SOGGA predicts that CeCoNiAs<sub>2</sub> (space group P4/nmm) has a D(E) averaged from about 0.2 eV below to about 0.2 eV above E<sub>F</sub> of 0.760 states/eV per atom.

r2SCAN gives PdCo<sub>3</sub>B<sub>2</sub> (space group Fmm2) a ρ<sub>calc</sub> of 8.839 g cm⁻³, a nearest-neighbor distance averaged over all atoms of 2.160 Å, a cell length a of 4.386 Å, a lattice parameter b of 7.223 Å, a length of lattice vector c of 7.231 Å and an avg. NN distance at the Pd site (15 neighbors) of 2.547 Å.

PBEsol gives Ni<sub>3</sub>Sn (space group P6<sub>3</sub>/mmc) (-1% uniaxial strain along [0001]) (remark: doubtful: the average over energy may be far from the value at the Fermi level itself, and can even change the other way) a D(E) averaged from about 0.2 eV below to about 0.2 eV above E<sub>F</sub> of 0.588 states/eV per atom.

G0W0+BSE gives ScNbO4 (space group C2/c) an E<sub>b</sub> (lowest direct exciton) of 0.801 eV and a n(589 nm) with excitonic effects of 2.293.

N12 gives Ta<sub>3</sub>Ru<sub>4</sub>Zn (space group R-3m) (on the lattice of V3Ru4Zn) a D(E) averaged from about 0.2 eV below to about 0.2 eV above E<sub>F</sub> of 0.323 states/eV per atom.

MACE-MPA-0+D3(BJ) (machine-learned potential) gives SnS<sub>2</sub> (space group P4<sub>2</sub>/nmc) a C<sub>44</sub> of 13.47 GPa and a Poisson's ratio (Hill) of 0.304.

r2SCAN predicts that chalcopyrite ZnSnAs<sub>2</sub> (+2.4% uniaxial strain along [110]) has an average volume per atom of 26 Å³ per atom. When unstrained ZnSnAs2 (I-42d) is measured, the volume is 25.04 Å³/atom (diffraction).

HSE06+BSE predicts that Na<sub>2</sub>SrSe<sub>2</sub> (space group P-3m1) (-1% biaxial strain in the (11-20) plane) has a n(589 nm) with excitonic effects of 2.473.

r2SCAN gives Ba<sub>3</sub>Cu<sub>6</sub>SiGe<sub>2</sub> (space group C2/m) (+2.25% biaxial strain in the (001) plane) a maximum first-shell Ba–neighbour separation r<sub>max</sub> of 3.750 Å and a perpendicular strain ε<sub>⊥</sub> along the (001) normal of -0.908 %.

PBEsol gives Ti<sub>4</sub>InSnC<sub>2</sub> (space group P-6m2) an average volume per atom of 15 Å³ per atom.

PBEsol gives CeMnCuGe2 (space group I-4m2) an average volume per atom of 17 Å³ per atom.

PBEsol gives CaPtO<sub>3</sub> (space group P6<sub>3</sub>mc) (remark: doubtful: the cell is unstable against strain in DFT) a C<sub>11</sub> of 75.52 GPa, a C<sub>12</sub> of 15.47 GPa, a C<sub>13</sub> of 11.87 GPa, a C<sub>33</sub> of 272.8 GPa and a C<sub>44</sub> of -35.47 GPa.

optPBE-vdW gives Mn2Al (space group I4/mmm) a bulk modulus of 203 GPa.

r2SCAN gives Ba<sub>2</sub>TiSnO<sub>6</sub> (space group Fm-3m) an average volume per atom of 13 Å³ per atom.

HSE03 gives TiMnIrRu (space group P4<sub>2</sub>/mmc) an average volume per atom of 14 Å³ per atom.

rVV10 predicts that C<sub>18</sub>H<sub>18</sub>Cl<sub>2</sub>N<sub>2</sub>O<sub>2</sub> (space group P-1) (-1% biaxial strain in the (010) plane) (remark: doubtful) has a CBM effective mass of 2.52 m₀.

PBEsol+DMFT predicts that MnPt<sub>9</sub>Au<sub>2</sub> (space group P4/mmm) has a largest long-lived d-shell local moment in the paramagnetic state of 4.015 μB and a max. instantaneous d moment of 4.118 μB.

PBEsol+SOC predicts that manganese(II) hydride (space group Fm3̄m) has a computed band gap of 0.0 eV.

LDA predicts that C4H10Se (space group P21) (at 2 GPa) has a m<sub>h</sub>* (harmonic average over directions) of 3.806 m₀.

vdW-DF3-opt2 predicts that Zr<sub>2</sub>CrAg (space group P4/mmm) (+2% biaxial strain in the (001) plane, other dimensions held) has a D(E) averaged from about 0.2 eV below to about 0.2 eV above E<sub>F</sub> of 1.082 states/eV per atom and an avg. Fermi velocity v<sub>F</sub> of 2.875 10⁵ m/s.

MS1 gives Ir<sub>4</sub>Hg<sub>3</sub>Si (space group I4/mmm) a computed band gap of 0.0 eV.

PBEsol gives palmierite-type Ba<sub>3</sub>Nb<sub>2</sub>O<sub>8</sub> a CBM effective mass of 0.43 m₀.

LDA gives C<sub>24</sub>H<sub>14</sub>N<sub>2</sub>O<sub>2</sub>S<sub>2</sub> (space group P2<sub>1</sub>/c) (remark: doubtful) a CBM effective mass of 2.49 m₀.

CHGNet 0.3.0 (machine-learned potential) predicts that Ti<sub>2</sub>Ru<sub>7</sub> (space group Fmmm) (+1% uniaxial strain along [001]) has an elastic strain energy of 0.718 meV atom⁻¹ and a uniaxial normal stress (compression negative) of 1.567 GPa.

r2SCAN predicts that CsMg<sub>3</sub>ZnPAs<sub>2</sub> (space group Pmm2) (-0.5% biaxial strain in the (010) plane) has a strong optical absorption onset E<sub>onset</sub> at 10 μm⁻¹ of 2.693 eV, a reflectance (589 nm) of 27.13 %, a refractive index at 589 nm of 3.168, an extinction coefficient k at 589 nm of 0.132, a refractive index at 193 nm of 1.190 and an extinction coefficient k at 193 nm of 2.114.

WC predicts that antiperovskite Ba<sub>3</sub>SnO (space group Pm-3m) (+3% uniaxial strain along [001]) has a softest optical mode frequency at q = 0 (negative if unstable) of 39.96 cm⁻¹.

r2SCAN predicts that Zr<sub>2</sub>SnS<sub>2</sub>Se<sub>4</sub> (space group P3m1) has a m<sub>h</sub>* (harmonic average over directions) of 0.302 m₀.

PET-OMat-S (machine-learned potential) gives RbKLiAs (space group P2<sub>1</sub>/m) a bulk modulus of 15 GPa.

PBEsol gives Cr3Si-type Ti<sub>3</sub>Pt a bulk modulus of 172 GPa.

HISS predicts that CaLaGdCu<sub>6</sub> (space group P-6m2) has a D(E) averaged from about 0.4 eV below to about 0.4 eV above E<sub>F</sub> of 0.468 states/eV per atom, a spin polarization P close to the Fermi level of 4.98 % and a maximum spin magnetic moment on a single atom of 7.235 μB.

HSE06 predicts that Nb6PdPt (space group Pm-3) has an E<sub>f</sub> of -0.4 eV atom⁻¹.

v2-sregTM predicts that CaMn<sub>2</sub>C<sub>2</sub> (space group Fddd) (spins ferromagnetic) has a total magnetic moment per atom of 0.4 μ_B/atom.